First-principles data

When cubic BAs [F-43m] is calculated with DFT (LDA), the cell volume per atom is 13.2 Å³/atom. In the lab, it shows a volume of 13.63 Å³/atom (diffraction).
When NbW2MoS8 [P3m1, no. 156] (-3% equibiaxial strain in (0001), other strain components zero) is calculated with PBE+D3(BJ), the calculated bandgap energy is 0.00 eV.
We ran rSCAN on a two-dimensional crystal of FeGaO2I2 (remark: doubtful) and found that its E_vac − E_VBM is 5.58 eV.
We ran PET-OMAD-S (machine-learned potential) on BaS (barium sulfide) [P63/mmc, no. 194] (initially wurtzite) and found that its heat of formation is -1.99 eV atom⁻¹. In experiments on BaS (Fm-3m), the formation enthalpy is -460 kJ/mol (298 K, tabulated standard enthalpy).